{"formula": "ScIn2AlO6", "sg": "R3, no. 146", "xc": "DFT (PBEsol)", "atomic volume [Å³ per atom]": 11}
{"formula": "SiGeO4", "sg": "Cmmm", "xc": "DFT (PBE)", "atomic volume [Å³ per atom]": 9}
{"formula": "ferroelectric LiTaO3", "sg": "R3c, no. 161", "case": "biaxially strained by -2.4% in the (11-20) plane", "measured": "unstrained LiTaO3 (R3c): volume = 10.56 Å³/atom (diffraction)", "xc": "PET-OMAD-S+D3(BJ) (machine-learned potential)", "atomic volume [Å³ per atom]": 10}
{"formula": "Li2NiSn2", "sg": "I41/amd, no. 141", "xc": "DFT (PBE)", "atomic volume [Å³ per atom]": 18}
{"formula": "Ga3AlAs4", "sg": "Pm", "xc": "PET-OMAD-S (machine-learned potential)", "atomic volume [Å³ per atom]": 23}
{"formula": "Ge2SbGaSe5", "sg": "P3m1, no. 156", "xc": "rev-vdW-DF2", "atomic volume [Å³ per atom]": 24}
{"formula": "β-FeB", "sg": "Pnma", "measured": "volume = 8.23 Å³/atom (300 K, diffraction)", "xc": "DFT (PBE)", "remark": "doubtful", "atomic volume [Å³ per atom]": 8}
{"formula": "Pt2Pd2GeSi3", "sg": "Pm, no. 6", "case": "20 GPa", "xc": "DFT (PBEsol)", "atomic volume [Å³ per atom]": 14}
{"formula": "Ni4CuSn5", "sg": "P4/m, no. 83", "xc": "DFT (PBEsol)", "atomic volume [Å³ per atom]": 16}
{"formula": "BiAlTa2Se8", "sg": "P2, no. 3", "xc": "PBE+D3(BJ)", "atomic volume [Å³ per atom]": 24}
{"formula": "InAlTe3", "sg": "P63/mmc, no. 194", "case": "4 GPa", "xc": "PET-OMat-S (machine-learned potential)", "atomic volume [Å³ per atom]": 30}
{"formula": "WP2", "sg": "P63/mmc, no. 194", "measured": "WP2 (Cmc21): volume = 14.64 Å³/atom (diffraction)", "xc": "SCAN", "atomic volume [Å³ per atom]": 16}
{"formula": "ZrGe2S2O4", "sg": "P1, no. 1", "xc": "DFT (r2SCAN)", "atomic volume [Å³ per atom]": 18}
{"formula": "Y2CdSe4", "sg": "Fd-3m, no. 227", "case": "1.5 GPa", "xc": "DFT (LDA)", "atomic volume [Å³ per atom]": 26}
{"formula": "MoWN2", "sg": "P-6m2", "case": "+2% biaxial strain in the (0001) plane", "xc": "DFT (PBEsol)", "atomic volume [Å³ per atom]": 10}
{"formula": "BaCa2As2", "sg": "P-3m1", "xc": "DFT (PBE)", "atomic volume [Å³ per atom]": 34}
{"formula": "NiAs-type MoN", "sg": "P63/mmc, no. 194", "case": "biaxially strained by +2.25% in the (0001) plane", "measured": "unstrained MoN (P63mc): volume = 10.01 Å³/atom (diffraction)", "xc": "DFT (PBE)", "atomic volume [Å³ per atom]": 10}
{"formula": "La2Y3LuO9", "sg": "Cm, no. 8", "xc": "SevenNet-0 (machine-learned potential)", "atomic volume [Å³ per atom]": 15}
{"formula": "TiNiGeV", "sg": "Pmn21", "xc": "optB88-vdW", "atomic volume [Å³ per atom]": 14}
{"formula": "AgPO3", "sg": "R3m, no. 160", "measured": "AgPO3 (P21/c): volume = 13.11 Å³/atom (diffraction)", "xc": "rSCAN", "atomic volume [Å³ per atom]": 14}
{"formula": "Zn5Ga", "sg": "P-6m2", "case": "-3% uniaxial strain along [1-100]", "xc": "DFT (PBEsol)", "atomic volume [Å³ per atom]": 15}
{"formula": "In2TeSe", "sg": "R3m, no. 160", "xc": "PBE+D3(BJ)", "atomic volume [Å³ per atom]": 32}
{"formula": "Cs3BiSbBr9", "sg": "P3m1, no. 156", "xc": "PET-OMat-S (machine-learned potential)", "atomic volume [Å³ per atom]": 42}
{"formula": "3R-TaS2", "measured": "TaS2 (Fmm2): volume = 35.06 Å³/atom (diffraction)", "xc": "rev-vdW-DF2", "atomic volume [Å³ per atom]": 19}